Simulation summary

## Mo₃N (R3̄c), using the Ti₃N cell parameters
DFT-PBEsol results
ρ(300 K): 42.8 micro-ohm cm

## Mg3BeSeTe3 (Pmm2)
PET-OMAD-S (machine-learned potential) results
remark: without LO-TO splitting
highest phonon wavenumber at q = 0 (without LO–TO splitting): 439 cm-1

## InNi₃Zn₂ (R3̄m)
DFT-r2SCAN results
average volume per atom: 14.1 Å3/atom

## NaNbF6 (Fm-3m)
DFT-HSE06 results
computed E_gap: 7.74 eV

## AlO₆PbSrTa (F4̄3m)
DFT-PBEsol results
remark: doubtful
hole effective mass (harmonic mean over directions): 0.945 m0

## CaTiO₃ (calcium titanate) (Imma), using the CaSnO₃ cell parameters
r2SCAN50+SOC results
computed E_gap: 6.75 eV
measured: unstrained CaTiO3 (Pnma): band gap = 3.5 eV (powder)

## TiP (titanium phosphide) (Fm3̄m), using the AlP cell parameters
HISS results
remark: without LO-TO splitting
highest phonon wavenumber at q = 0 (without LO–TO splitting): 319 cm-1

## Be₂MgS₂Se (Cc), under uniaxial strain of +1.2% in the [001] direction
PBE0-1/3+SOC results
computed minimum direct band gap: 5.219 eV
strain energy: 0.839 meV atom⁻¹
applied uniaxial stress (σ > 0 for tension): 1.270 GPa

## bcc molybdenum, under uniaxial strain of -1% in the [110] direction
DFT (LDA) results
average volume per atom: 15.1 Å3/atom
measured: unstrained Mo (Im-3m): volume = 15.59 Å³/atom (diffraction)

## SiC (silicon carbide) (I2₁2₁2₁)
DFT-r2SCAN results
lattice parameter along the a axis: 4.378 angstrom
cell parameter along the b axis: 4.476 angstrom
lattice parameter c: 8.965 angstrom
density ρ: 3.031 g/cm3
mean nearest-neighbour (NN) spacing: 1.802 angstrom
shortest center-to-vertex distance in the C coordination polyhedron: 1.635 angstrom
measured: SiC (6H, P63mc): density = 3.211 g/cm³ (300 K)

## IrKSe₂ (P3̄m1)
DFT-PBEsol results
Debye characteristic temperature from elastic data: 257.2 K

## CSi₃ (Pmn2₁)
GFN1-xTB (tight binding) results
computed E_gap: 0.00 eV

## PtCuS2 (Pmna)
DFT-PBEsol results
remark: without LO-TO splitting
highest phonon wavenumber at q = 0 (without LO–TO splitting): 433 cm-1

## CrHf₂N (P6₃/mmc)
r2SCAN+rVV10 results
remark: not the ground state
N(E) within ~0.2 eV of EF: 0.568 states/eV per atom
near-EF spin polarization: 21.66 %
largest local magnetic moment (spin contribution): 3.018 μB

## Cs2KCo3Se6 (C2/m), +2.4% biaxial strain in the (100) plane, other dimensions held
MACE-MPA-0 (machine-learned potential) results
remark: without LO-TO splitting
highest phonon wavenumber at q = 0 (without LO–TO splitting): 223 cm-1

## IrMoPt₈ (P4/m)
DFT-PBEsol results
N(E) within ~0.4 eV of EF: 0.963 states/eV per atom
isotropic shear modulus μ (Hill approximation): 121.7 GPa
VRH-averaged elastic modulus E: 322.0 GPa
highest zone-center phonon frequency of the computed cell: 196.9 cm-1
mixing energy relative to IrPt₄ and MoPt₄ in the I4/m structure: -26.82 meV atom⁻¹
VRH Poisson's ratio: 0.322